Computed values

Q: What does MACE-MPA-0 (machine-learned potential) give for RbK3S2 (P-4m2) (remark: without LO-TO splitting)?
A: The top zone-centre optical mode is 169 cm⁻¹.

Q: What does HSE give for Sc3ZnAl2 (P4/mmm) (+3% biaxial strain in the (110) plane, other dimensions held) (remark: without LO-TO splitting)?
A: The top zone-centre optical mode is 265 cm⁻¹.

Q: What does GGA-PBEsol give for the aluminum vanadium oxide AlVO4 (No. 216) (remark: without LO-TO splitting)?
A: The top zone-centre optical mode is 1039 cm⁻¹.

Task: estimate the r2SCAN+rVV10 result for Sn2OF2 (No. 12) (remark: without LO-TO splitting).
Answer: top zone-centre optical mode 638 cm⁻¹

Task: estimate the r²SCAN result for Zn3Al2S5Se (R3) (-1.5% biaxial strain in the (0001) plane, other dimensions held) (remark: without LO-TO splitting).
Answer: top zone-centre optical mode 445 cm⁻¹

Task: estimate the r2SCAN+D3(BJ)-ATM result for Ga3GeCN3 (No. 6) (at 3 GPa) (remark: without LO-TO splitting).
Answer: top zone-centre optical mode 773 cm⁻¹

Task: estimate the GGA-PBEsol result for AlB2-type HfB2 (P6/mmm) (-1.5% uniaxial strain along [11-20]) (remark: without LO-TO splitting).
Answer: top zone-centre optical mode 872 cm⁻¹

Task: estimate the LDA result for MoSiGe (No. 153) (remark: without LO-TO splitting).
Answer: top zone-centre optical mode 361 cm⁻¹

Q: What does HSE give for the lanthanum gallium cobalt oxide La2GaCoO6 (No. 148) (remark: without LO-TO splitting)?
A: The top zone-centre optical mode is 745 cm⁻¹.

Task: estimate the GFN1-xTB (tight binding) result for the niobium sulfide NbS2 (No. 166) (-1.5% biaxial strain in the (0001) plane) (remark: without LO-TO splitting).
Answer: top zone-centre optical mode 367 cm⁻¹
Experimentally, unstrained NbS2 (3-layer polytype, R3m) has a highest zone-centre phonon of 450 cm⁻¹ (Raman spectroscopy).

Q: What does r²SCAN give for the Mg-La-Y compound MgLa3Y2 (No. 123) (+0.75% uniaxial strain along [110]) (remark: doubtful: it relaxed to a cell whose proportions differ from the given one's by over 8%; without LO-TO splitting)?
A: The top zone-centre optical mode is 206 cm⁻¹.

Q: What does PET-MAD-S 1.6 (machine-learned potential) give for AuAlSSe (No. 24) (remark: without LO-TO splitting)?
A: The top zone-centre optical mode is 408 cm⁻¹.